C$_4$Hf$_2$O$_3$Zr$_4$ in P2$_1$/m by DFT (PBEsol) => incompressibility 220 GPa
Mg2Cr8Ir4Pd9Ag in P4/mmm, (001) surface by the study of adsorption in HSE06+D4 (starting from r2SCAN's structures) => adsorption energy ΔE_O calculated with HSE06+D4 0.38 eV
Mo$_{18}$S$_{47}$Ta$_3$Tc$_4$ in P3 by r2SCAN+rVV10 (remark: the magnetic order is undecided) => maximum magnetic moment on an individual atom 2.74 μB, magnetization 0.03 T, energy advantage of parallel spin alignment over the best alternative arrangement 0.0 meV per magnetic atom
nickel tungstate in P2/c by HSE06 hybrid DFT => calculated band-gap energy 4.1 eV; vs experiment: optical gap 3.0 eV (from a Tauc plot that assumes an indirect gap, at room temperature, by optical absorption, on a platelet of compacted powder)
Ag$_4$AuGa$_3$O$_{32}$S$_8$ in P$\bar{1}$ by r2SCAN meta-GGA => mean atomic volume 13 Å³/atom
ITe$_4$Y$_4$ in I4/m, compare: mixture by PBEsol against the same mixture relaxed again => ΔE vs. competing-phase mixture (PBEsol) 39 meV atom⁻¹
Rb3LaIrO6 in R-3c by r2SCAN meta-GGA => volumetric mass density 5.53 g/cm^3, cohesive energy E$_c$ 4.61 eV/atom
(02$\bar{2}$1) Ag$_6$Ga$_7$O$_{14}$ surface in R$\bar{3}$ by r2SCAN meta-GGA => WF 5.9 eV
Ag$_2$Cl$_2$FKSi$_2$Sr$_4$ in R$\bar{3}$m by r2SCAN+rVV10 => mean atomic volume 26 Å³/atom
Nb17V16Ge15 in Cm by r2SCAN meta-GGA => volumetric mass density 7.78 g/cm^3, formation energy ΔE$_{cp}$ relative to the most competing phases 52 meV atom⁻¹, cohesive energy E$_c$ 5.50 eV/atom, DOS at E$_F$ 0.42 per eV per atom
(100) Bi$_2$O$_{13}$V$_4$ surface in Cmc2$_1$ by HSE06, as a correction to r2SCAN+rVV10 => HSE06 ionization potential 8.96 eV, HSE06 electron affinity of the most stable surface 6.60 eV
alpha-vanadyl sulfate by r2SCAN+U+rVV10 (remark: the magnetic order is undecided) => magnetic moment 0.1 μB/atom
(10$\bar{1}$1) Al$_3$GePd$_4$ surface in R3 by r2SCAN meta-GGA => specific surface energy 1.3 J/m²
Li6Cd2ZnSi3Se12 in Pc by r2SCAN+rVV10 => incompressibility 38 GPa
Ba2CaO2I2 in I4/mmm by r2SCAN meta-GGA => ΔH$_f$ -2.6 eV/atom
Li6Ca3MgP2N8 in P1, (1-10) surface by r2SCAN meta-GGA (remark: may be polar) => specific surface energy 1.2 J/m²
(111) O$_4$Sr$_2$Th surface in Pbam by r2SCAN meta-GGA (remark: on (111), with the saddle 0.13 eV below the gas) => r2SCAN H$_2$(g) dissociative chemisorption barrier 0 eV
In$_3$Pt$_2$ in P$\bar{3}$m1 by r2SCAN+rVV10 => G 49 GPa, Young's modulus E 131 GPa
1T-molybdenum disulfide by r2SCAN+rVV10 => mean atomic volume 18 Å³/atom; vs experiment: MoS2 (R3m): volume 17.61 Å³/atom (diffraction)
beryllium tungstate in P6$_4$22 by HSE06 hybrid DFT => calculated minimum direct band gap 6.44 eV, calculated band gap with SOC 6.37 eV, volumetric mass density 4.43 g/cm^3, formation energy ΔE$_{cp}$ relative to the most competing phases 17 meV atom⁻¹
Gd4Bi2O9 in I4/m by r2SCAN meta-GGA => mean specific surface energy of the Wulff polyhedron 0.70 J/m², dominant facet family's share of the equilibrium crystal shape (ECS) area 54 %, ECS flatness 1, elongation of the equilibrium crystal shape 1.26, sphericity of the equilibrium crystal shape 0.90, ΔE$_f$ (5 nm particle) -2.802 eV/atom
GaCl3 in P21/c by r2SCAN, averaged at 300 K, over all directions => avg. m$_h$* 4.77 m₀
Ni12Ge3Se2 in I-4m2 by r2SCAN+rVV10 => mean atomic volume 12 Å³/atom
aluminum molybdate in Pbcn by derived from the study of a defect (r2SCAN, against HSE06's band edges), and from the study of self-trapping (r2SCAN, with the carrier's self-interaction removed) => ΔE for replacing h⁺ with H⁺ -1.75 eV
α-silver aluminate by HSE06 hybrid DFT => calculated minimum direct band gap 4.15 eV, calculated band gap with SOC 2.79 eV; vs experiment: band gap 3.2 eV (3-layer polytype, powder, diffuse reflectance)
Mg2RhTe3 in P63/mmc, (10-10) surface by r2SCAN meta-GGA => specific surface energy 0.4 J/m²
CuHf$_3$In$_2$Pt$_2$Sb in I$\bar{4}$m2 by r2SCAN meta-GGA => mean atomic volume 21 Å³/atom
N$_5$SrZr$_4$ in C2/m by DFT (PBEsol) => mean atomic volume 13 Å³/atom
Co$_3$Sc$_9$Sn$_4$ in Pm$\bar{3}$m by r2SCAN meta-GGA => magnetic moment 0.1 μB/atom
As$_4$Ga$_2$GeZn in P$\bar{4}$2c by r2SCAN+rVV10 => mean atomic volume 22 Å³/atom
Rb3Li2SiAs3 in C2/m by HSE06+D3 => mean atomic volume 24 Å³/atom
CaCuO$_2$ in P4/mmm by r2SCAN+U => calculated minimum direct band gap 1.50 eV